{"compound": "Cu2ZrTeSeS", "space_group": "C2/m", "system": "holes", "method": "HSE06 with spin–orbit coupling", "S (300 K, doping 1e+18 cm⁻³) [μV/K]": 416, "S (300 K, doping 1e+19 cm⁻³) [μV/K]": 225, "S (300 K, doping 1e+20 cm⁻³) [μV/K]": 65}
{"compound": "tetragonal Ba4 O12 Ti3 Zr1", "space_group": "I4mm", "system": "electrons in the conduction band", "method": "r²SCAN with spin–orbit coupling", "(PF/τ)_max (300 K) [×10¹⁰ W/(m K² s)]": 8.3, "(PF/τ)_max (600 K) [×10¹⁰ W/(m K² s)]": 30, "(PF/τ)_max (900 K) [×10¹⁰ W/(m K² s)]": 57}
{"compound": "orthorhombic Mg2SiO4 (magnesium orthosilicate)", "space_group": "Cmc21", "method": "DFT (r2SCAN)", "mean force-constant self-term for Mg [N/m]": 193, "mean force-constant self-term for Si [N/m]": 456, "mean force-constant self-term for O [N/m]": 277}
{"compound": "LuBiO3", "space_group": "C2/c", "method": "DFT (r2SCAN)", "wavenumber of the highest-lying longitudinal polar phonon [cm-1]": 605}
{"compound": "Cd4Al6O12Te", "space_group": "I-43m", "method": "DFT (r2SCAN)", "Fröhlich binding energy for holes [meV]": 555, "large-polaron binding energy for electrons [meV]": 84}
{"compound": "Li2VF6", "space_group": "P42/mnm", "method": "r²SCAN+U", "rms displacement of Li along c at 298 K [Å]": 0.116, "u_rms of Li perpendicular to c at 298 K [Å]": 0.132, "rms displacement of V along c at 298 K [Å]": 0.078, "u_rms of V perpendicular to c at 298 K [Å]": 0.080, "rms displacement of F along c at 298 K [Å]": 0.104, "u_rms of F perpendicular to c at 298 K [Å]": 0.111}
{"compound": "6R-PbI2", "space_group": "R-3m", "system": "holes", "method": "r²SCAN with spin–orbit coupling", "S (300 K, doping 1e+18 cm⁻³) [μV/K]": 460, "S (300 K, doping 1e+19 cm⁻³) [μV/K]": 268, "S (300 K, doping 1e+20 cm⁻³) [μV/K]": 126, "S (300 K, doping 1e+21 cm⁻³) [μV/K]": 111}
{"compound": "Ba2ZrTiS6", "space_group": "R-3m", "method": "r²SCAN with spin–orbit coupling", "remark": "The undoped crystal's own electrons and holes change the coefficient by 10 μV/K or more up to 10¹⁸ per cm³ at 300 K, up to 10¹⁹ at 600 K and up to 10²⁰ at 900 K, and the second set's often at heavier doping and lower temperature too. Those values, of which some even have their sign reversed, hang on the gap, and on giving electrons and holes the same relaxation time. r2SCAN usually makes a gap too narrow. HSE06 gives these bands a gap of 0.64 eV", "undoped Seebeck coefficient at 300 K in the density-of-states scattering model [μV/K]": -290, "undoped Seebeck coefficient at 600 K in the density-of-states scattering model [μV/K]": -172, "undoped Seebeck coefficient at 900 K in the density-of-states scattering model [μV/K]": -126}
{"compound": "orthorhombic Be1 Cd1 Se2", "space_group": "Pmc21", "system": "calculated at 300 K", "method": "DFT (r2SCAN)", "lattice thermal conductivity along the a axis within a single 100 nm grain [W m-1 K-1]": 5.6, "lattice contribution to the thermal conductivity along b within one grain of size 100 nm [W m-1 K-1]": 3.0, "single-grain lattice thermal conductivity κl (c axis, 100 nm grain) [W m-1 K-1]": 2.9}
{"compound": "polar orthorhombic zirconia", "system": "p-type conduction", "method": "HSE06 with spin–orbit coupling", "(PF/τ)_max (300 K) [×10¹⁰ W/(m K² s)]": 12, "(PF/τ)_max (600 K) [×10¹⁰ W/(m K² s)]": 32, "(PF/τ)_max (900 K) [×10¹⁰ W/(m K² s)]": 45}
{"compound": "orthorhombic Co3 F8 Zn1", "space_group": "C222", "method": "r²SCAN+U", "per-axis rms displacement of Zn atoms from equilibrium at 0 K [Å]": 0.045, "per-axis rms displacement of Co atoms from equilibrium at 0 K [Å]": 0.044, "per-axis rms displacement of F atoms from equilibrium at 0 K [Å]": 0.063}
{"compound": "CsMgCl3", "space_group": "P63/mmc", "method": "r²SCAN+rVV10 and r²SCAN", "electron Fröhlich coupling constant": 3.36, "electron polaron binding energy Ep [meV]": 79, "polaronic electron mass [mₑ]": 0.77, "dimensionless Fröhlich hole–phonon coupling constant": 7.74, "effective LO phonon energy ħω_LO [meV]": 22}
{"compound": "tetragonal Co1 Ga5 U1", "space_group": "P4/mmm", "method": "DFT (r2SCAN)", "per-axis rms displacement of U atoms from equilibrium at 298 K [Å]": 0.059, "per-axis rms displacement of Co atoms from equilibrium at 298 K [Å]": 0.069, "per-axis rms displacement of Ga atoms from equilibrium at 298 K [Å]": 0.086}
{"compound": "x-dicalcium silicate", "method": "DFT (r2SCAN)", "electronic dielectric constant": 2.77, "ionic dielectric constant": 6.02, "optical refractive index": 1.66, "linear birefringence": 0.014, "normal-incidence reflectance below the band gap": 0.062, "electronic part of the polarisability (αel) [Å³ per formula unit]": 8.80, "lab value": "Ca2SiO4 (larnite, P21/c): size of the birefringence 0.023 (at 589 nm); Ca2SiO4 (β (larnite), P21/c): refractive index 1.715 (at 589 nm)"}
{"compound": "orthorhombic Br1 Cr2 I1 S2", "space_group": "Pmm2", "system": "calculated at 600 K", "method": "r²SCAN+rVV10", "median MFP of heat-carrying phonons [nm]": 13, "median group velocity vg of the heat carriers [km/s]": 2.3, "κ-weighted median phonon relaxation time [ps]": 6.7}
{"compound": "monoclinic K2 O19 Si8 Zn2", "space_group": "C2", "method": "DFT (r2SCAN)", "remark": "signs depend on the cell's orientation", "linear electrooptic coefficient r12 (electronic only) [pm/V]": -0.08, "linear electrooptic coefficient r43 (electronic only) [pm/V]": -0.18, "linear electrooptic coefficient r22 (electronic only) [pm/V]": 0.21, "linear electrooptic coefficient r32 (electronic only) [pm/V]": -0.18, "linear electrooptic coefficient r61 (electronic only) [pm/V]": -0.08, "linear electrooptic coefficient r52 (electronic only) [pm/V]": 0.01}
{"compound": "rhombohedral Ag1 O6 Sb1 Sr3", "space_group": "R-3c", "method": "DFT (r2SCAN)", "rms displacement of Ag along c at 298 K [Å]": 0.069, "u_rms of Ag perpendicular to c at 298 K [Å]": 0.153, "rms displacement of Sr along c at 298 K [Å]": 0.082, "u_rms of Sr perpendicular to c at 298 K [Å]": 0.083, "rms displacement of Sb along c at 298 K [Å]": 0.059, "u_rms of Sb perpendicular to c at 298 K [Å]": 0.061}
{"compound": "YNi4As2", "space_group": "P42/mnm", "method": "DFT (r2SCAN)", "calculated bandgap [eV]": 0.0}
{"compound": "monoclinic As1 F3 Ga1 H2 O4 Rb1", "space_group": "C2/c", "method": "DFT (r2SCAN)", "mean force-constant self-term for Rb [N/m]": 38, "mean force-constant self-term for Ga [N/m]": 338, "mean force-constant self-term for H [N/m]": 230, "mean force-constant self-term for As [N/m]": 834, "mean force-constant self-term for O [N/m]": 362, "mean force-constant self-term for F [N/m]": 113}
{"compound": "hexagonal O2 Rb1 Sc1", "space_group": "P63/mmc", "method": "DFT (r2SCAN)", "remark": "without LO-TO splitting", "highest-frequency Γ mode without LO–TO splitting [cm-1]": 601}
{"compound": "orthorhombic F7 K1 Sc2", "space_group": "Cmmm", "method": "DFT (r2SCAN)", "remark": "has imaginary modes", "most negative vibrational frequency of the lattice [cm-1]": -40, "max. phonon frequency [cm-1]": 651, "zone-center wavenumber νLO of the highest longitudinal mode [cm-1]": 651}
{"compound": "ZnCoTi(PO4)3", "space_group": "R3c", "method": "r²SCAN+U", "per-axis rms displacement of Zn atoms from equilibrium at 0 K [Å]": 0.050, "per-axis rms displacement of Co atoms from equilibrium at 0 K [Å]": 0.040, "per-axis rms displacement of Ti atoms from equilibrium at 0 K [Å]": 0.039, "per-axis rms displacement of P atoms from equilibrium at 0 K [Å]": 0.040, "per-axis rms displacement of O atoms from equilibrium at 0 K [Å]": 0.060}
{"compound": "CeZrF7", "space_group": "P21", "method": "r²SCAN+U", "remark": "without LO-TO splitting", "highest-frequency Γ mode without LO–TO splitting [cm-1]": 622}
{"compound": "orthorhombic UO2Cl2 (uranyl chloride)", "space_group": "Pnma", "method": "DFT (r2SCAN)", "wavenumber of the most intense infrared band [cm-1]": 786, "absolute infrared intensity of the most intense band [km/mol]": 645, "total IR intensity [km/mol]": 2629, "wavenumber of the highest-lying longitudinal polar phonon [cm-1]": 994}
{"compound": "monoclinic Mn1 S4 Sb2", "space_group": "C2/m", "method": "r²SCAN+rVV10 and HSE06", "wavenumber of the most intense infrared band [cm-1]": 165, "absolute infrared intensity of the most intense band [km/mol]": 1676, "total IR intensity [km/mol]": 3888, "wavenumber of the highest-lying longitudinal polar phonon [cm-1]": 342}
{"compound": "monoclinic NaB(OH)4 (sodium tetrahydroxyborate)", "space_group": "P21/c", "method": "r²SCAN+rVV10", "mean force-constant self-term for Na [N/m]": 68, "mean force-constant self-term for H [N/m]": 266, "mean force-constant self-term for B [N/m]": 545, "mean force-constant self-term for O [N/m]": 468}
{"compound": "rhombohedral Cd1 In4 P4 S1", "space_group": "R3m", "method": "r²SCAN with spin–orbit coupling", "remark": "The undoped crystal's own electrons and holes change the coefficient by 10 μV/K or more up to 10¹⁸ per cm³ at 900 K, and the second set's often at heavier doping and lower temperature too. Those values hang on the gap, and on giving electrons and holes the same relaxation time. r2SCAN usually makes a gap too narrow. HSE06 gives these bands a gap of 1.28 eV", "undoped conductivity σ divided by scattering time τ at 600 K [×10¹⁸ per Ω m s]": 0.00043, "undoped conductivity σ divided by scattering time τ at 900 K [×10¹⁸ per Ω m s]": 0.015}
{"compound": "hexagonal As1 Sr1", "space_group": "P-62m", "method": "r²SCAN+rVV10", "shortest As–As distance [Å]": 2.50, "shortest Sr–As bond length [Å]": 3.13}
{"compound": "AgMgAlF6", "space_group": "P-31c", "system": "holes", "method": "HSE06 with spin–orbit coupling", "remark": "The holes are so heavy that they may hop rather than move in bands, which the calculation assumes", "S (300 K, doping 1e+18 cm⁻³) [μV/K]": 814, "S (300 K, doping 1e+19 cm⁻³) [μV/K]": 615, "S (300 K, doping 1e+20 cm⁻³) [μV/K]": 416, "S (300 K, doping 1e+21 cm⁻³) [μV/K]": 216}
{"compound": "NaBi", "space_group": "P4/mmm", "method": "PBEsol with spin–orbit coupling", "electron-phonon coupling strength": 0.47, "percentage of the electron-phonon coupling constant λ from the three lowest branches [%]": 93, "superconducting transition temperature [K]": 0.37, "anisotropic Tc [K]": 0.78, "Tc (McMillan) [K]": 0.41, "critical temperature Tc estimated with the Allen–Dynes equation [K]": 0.42, "lab value": "electron–phonon coupling constant 0.62 (tetragonal, by McMillan's formula, heat capacity with McMillan formula), superconducting temperature 2.25 K (L1_0)"}
{"compound": "monoclinic Si (silicon)", "space_group": "C2/m", "system": "calculated at 600 K", "method": "DFT (r2SCAN)", "lattice thermal conductivity along the a axis within a single 100 nm grain [W m-1 K-1]": 8.6, "lattice contribution to the thermal conductivity along b within one grain of size 100 nm [W m-1 K-1]": 19, "single-grain lattice thermal conductivity κl (c axis, 100 nm grain) [W m-1 K-1]": 11}
{"compound": "cubic Rh3 Ti1", "space_group": "Pm-3m", "method": "DFT (r2SCAN)", "per-axis rms displacement of Ti atoms from equilibrium at 0 K [Å]": 0.044, "per-axis rms displacement of Rh atoms from equilibrium at 0 K [Å]": 0.033}